Formula & Space group & Case & Theory & Remark & Result & experimental value \\
\hline
bismuth gallium oxide (BiGaO$_{3}$) & R3c, no. 161 & V$_{Bi}^{0}$ center, under bismuth-rich conditions & r2SCAN & - & formation energy 6.49 eV & - \\
Zn3TeS2 & I-4m2 & - & r2SCAN+rVV10 & - & volume 22.1 Å³/atom & - \\
cadmium vanadium oxide (Cd$_{2}$V$_{2}$O$_{7}$) & Fd$\bar{3}$m, no. 227 & (331) surface & r2SCAN & perhaps lowered by a distortion & surface energy 0.88 J/m2 & - \\
Nb16F & P4/mmm & no spin & r2SCAN & - & density 8.34 g/cm³; cohesive energy 6.23 eV/atom; states at Fermi level 1.057 per eV per atom & - \\
MnRh2O4 & Fd-3m & - & r2SCAN+U+rVV10 & - & largest atomic moment 4.02 μB; magnetisation 0.00 T; lead of parallel spins over the best other order -11 meV per magnetic atom & - \\
titanium nitride (Ti$_{6}$N) & P$\bar{3}$1m, no. 162 & - & r2SCAN+rVV10 & - & volume 15.3 Å³/atom & - \\
Y3Ni2Cu9 & Immm & - & r2SCAN & - & formation energy -0.19 eV/atom & - \\
double perovskite Ba$_{2}$ScTaO$_{6}$ & Fm$\bar{3}$m, no. 225 & - & r2SCAN+rVV10 & - & density-of-states mass of the electrons 2.11 mₑ; density-of-states mass of the holes 6.90 mₑ; electrons' least distance to the next band, among the states near their edge 0.00 eV; electron mass in the lightest direction 0.65 mₑ; electron mass in the heaviest direction 0.65 mₑ; distance from the electrons' edge to the other spin's 0.00 eV & - \\
double perovskite Ba$_{2}$MgWO$_{6}$ & - & - & r2SCAN+U & - & volume 13.4 Å³/atom & volume = 13.32 Å³/atom (diffraction) \\
Ta-Be compound Ta$_{2}$Be$_{3}$ & P$\bar{3}$m1, no. 164 & (01$\bar{1}$3) surface & r2SCAN & - & surface energy 2.85 J/m2 & - \\
FeAl15Sb12As4 & R3m & - & r2SCAN+rVV10 & - & volume 27.4 Å³/atom & - \\
NiSi$_{3}$P$_{4}$ & I$\bar{4}$2m, no. 121 & - & DD-RSH-CAM & - & computed band gap 0.74 eV & - \\
RbSbF5 & P1 & (010) surface & r2SCAN+rVV10 & - & surface energy 0.27 J/m2 & - \\
calcium scandium gallium oxide (CaScGaO$_{4}$) & R3m, no. 160 & (11$\bar{2}$0) surface & r2SCAN & - & surface energy 0.67 J/m2 & - \\
SmPt₄Al₆ & P6̄m2 & (101̄1) face & r2SCAN & - & surface energy 1.52 J/m2 & - \\
aluminum zirconium nitride (AlZr$_{6}$N$_{4}$) & Cmcm, no. 63 & (001) surface & r2SCAN & - & surface energy 1.93 J/m2 & - \\
indium vanadium oxide (InVO$_{4}$) & I$\bar{4}$, no. 82 & - & r2SCAN+rVV10 & - & volume 20.8 Å³/atom & InVO4 (Cmcm): volume = 13.53 Å³/atom (diffraction) \\
indium niobium oxide (InNbO$_{3}$) & R3m, no. 160 & - & r2SCAN & - & magnetic moment 0.00 μB/atom & - \\
Ho-Au-In compound HoAuIn & P$\bar{6}$2m, no. 189 & - & r2SCAN & - & bulk modulus 96 GPa & - \\
sodium molybdenum nitride (Na$_{3}$MoN$_{3}$) & Cc, no. 9 & - & r2SCAN+rVV10 & - & magnetic moment 0.00 μB/atom & - \\
AgNO2 & Imm2 & - & r2SCAN+rVV10 & - & formation energy -0.18 eV/atom & formation enthalpy = -10.77 kcal/mol (298 K) \\
zincblende BP & - & Ir$_{B}$ center & r2SCAN, against HSE06's band edges & - & defect's donor level, below the conduction-band bottom 1.11 eV; defect's acceptor level, above the valence-band top 1.92 eV; defect's deepest level, from the nearer band edge 0.85 eV & - \\
orthorhombic YMnO3 & Pnma & - & r2SCAN+U & - & largest atomic moment 3.35 μB; magnetisation 0.82 T; lead of parallel spins over the best other order 4 meV per magnetic atom & ordered moment = 3.1 μB (orthorhombic, for Mn, helical magnetic structure, neutron diffraction); YMnO3 (hexagonal, P63cm): saturation moment per atom = 0.04 μB (in a saturating field, average per Mn over oxygen-deficient strained film on Al2O3 with coexisting ferromagnetic and antiferromagnetic regions, SQUID magnetometry) \\
Ag3Cu3P2S8 & P1 & - & HSE06 & - & volume 19.6 Å³/atom & - \\
Re-Ru compound ReRu$_{3}$ & P6$_{3}$/mmc, no. 194 & - & r2SCAN & - & bulk modulus 356 GPa & - \\
zincblende BeTe & - & - & r2SCAN & - & bulk modulus 59 GPa & bulk modulus = 66.8 GPa (zinc blende (B3), powder, 300 K) \\
barium strontium gallium oxide (Ba$_{24}$Sr$_{11}$GaO$_{36}$) & Pm, no. 6 & - & r2SCAN0 & - & formation energy -2.75 eV/atom & - \\
Cu7Zn4Ge & P1 & - & r2SCAN & - & shear modulus 43 GPa; Young's modulus 117 GPa & - \\
calcium cobalt silicide (CaCo$_{2}$Si$_{3}$) & I4/mmm, no. 139 & - & r2SCAN+rVV10 & - & bulk modulus 128 GPa & - \\
Ag16AuSn7Te8S16 & Cm & (001) surface & r2SCAN+rVV10 & - & surface energy 0.40 J/m2 & - \\
tantalum vanadium carbide (TaV$_{5}$C$_{4}$) & C2/m, no. 12 & - & r2SCAN & - & density 7.42 g/cm³; energy above competing phases 111 meV/atom; cohesive energy 6.69 eV/atom; states at Fermi level 0.53 per eV per atom & - \\
Cd4BeSe5 & I-4 & - & r2SCAN+rVV10, without spin-orbit coupling, averaged at 300 K, over all directions & - & mean hole mass 0.81 mₑ & - \\